First-principles data

CoPt2W (No. 40) / SevenNet-0 (machine-learned potential) / cell volume per atom: 14.5 A^3/atom
RuTaGe (No. 62) / PET-OMAD-S (machine-learned potential) / cell volume per atom: 15.1 A^3/atom
rutile GeO2 (P42/mnm) / r2SCAN / cell volume per atom: 9.3 A^3/atom; vs measured: volume 9.26 Å³/atom (diffraction)
BaPtGaSnGe (Aem2), 1 + 1 superlattice / r2SCAN / cell volume per atom: 23.5 A^3/atom
hcp Ru / PET-OMAD-S (machine-learned potential) / cell volume per atom: 13.3 A^3/atom; vs measured: volume 13.57 Å³/atom (diffraction)
Co2Cr2SiGe (No. 187), superlattice period 1 + 1 / LDA (remark: doubtful) / cell volume per atom: 11.0 A^3/atom
Al3SbTe2 (No. 139) / PBEsol / cell volume per atom: 23.7 A^3/atom
Cd2SiGeN4 (No. 17), superlattice period 2 + 2 / TM / cell volume per atom: 12.4 A^3/atom
RhV (No. 65) / PET-OMat-S (machine-learned potential) / cell volume per atom: 13.7 A^3/atom; vs measured: RhV (P4/mmm): volume 13.58 Å³/atom (diffraction)
TiCo2AsP (P3m1), 3 + 3 superlattice / PBEsol / cell volume per atom: 13.4 A^3/atom
HfPd3 (Pm-3m) / PBEsol / cell volume per atom: 15.5 A^3/atom; vs measured: HfPd3 (P63/mmc): volume 15.57 Å³/atom (diffraction)
Mg2C (Fm-3m) / PBEsol+D3 / cell volume per atom: 13.3 A^3/atom